Simulation summary

formula & space group & system & functional & remark & result & expt. \\
\hline
tetragonal ZnGaCu & P4/nmm & - & DFT-r2SCAN & - & computed band gap 0.00 eV & - \\
BaCa4O5 & C2/m & - & DFT-PBEsol & doubtful & directionally averaged hole effective mass (harmonic mean) 1.009 mₑ & - \\
TaPt & Cmcm & - & DFT-HSE06 & - & density of states N(E) averaged over approximately E$_F$ ± 0.2 eV 0.603 states/eV per atom; ⟨v$_F$⟩ 4.278 10⁵ m/s & - \\
orthorhombic InAgSTe & I2$_1$2$_1$2$_1$ & - & DFT-PBEsol & - & lowest ω$_{opt}$(Γ) (< 0 if imaginary) 17.78 1/cm & - \\
hexagonal LaSF & P6$_3$/mmc & - & DFT-PBEsol & - & mean high-frequency relative permittivity 5.866; mean long-wavelength refractive index 2.422; linear birefringence (e-ray index minus o-ray index) 0.064 & LaSF (tetragonal, PbFCl type, P4/nmm): refractive index = 2.06 (least principal value, immersion) \\
CuAu-ordered AlCuSe$_2$ & - & - & SCAN+rVV10 & - & V/N 21.3 Å^3/atom & AlCuSe2 (I-42d): volume = 21.54 Å³/atom (diffraction) \\
orthorhombic Rh$_5$Ta$_3$ & Amm2 & - & DFT-HSE06 & - & V/N 15.0 Å^3/atom & - \\
GaBNP & P3m1 & -4.5% biaxial strain in the (10-10) plane & DFT-HSE06 & - & computed band gap 1.36 eV & - \\